Simulation summary

We ran DFT (PBE) on tetragonal NbN (space group #109) and found that its B0 is 316 GPa. When NbN (hexagonal epsilon-NbN, P63/mmc) is measured, the bulk modulus is 373.3 GPa (ceramic, 300 K, ultrasonic interferometry).
When NbMoSi4 (space group Cmmm) (on the lattice of CoMoSi4) is calculated with DFT (PBEsol), the B0 is 289 GPa.
When HfTiGe2 (space group Pmn21) is calculated with PET-OMAD-S (machine-learned potential), the B0 is 128 GPa.
When As (space group Cmce) is calculated with PBE+D3(BJ), the B0 is 38 GPa. In the lab, As (R-3m) shows a bulk modulus of 59 GPa.
When hexagonal TiSiC2 (space group #187) is calculated with rev-vdW-DF2, the B0 is 163 GPa.
We ran PET-OMat-S (machine-learned potential) on hexagonal ordered Ta0.5Nb0.5N (space group #174) and found that its B0 is 294 GPa.
We ran MACE-MPA-0+D3(BJ) (machine-learned potential) on orthorhombic PTaO4 (space group #65) and found that its B0 is 168 GPa.
We ran PET-MAD-S 1.6 (machine-learned potential) on monoclinic Sn2Ge3Si7 (space group #8) and found that its B0 is 71 GPa.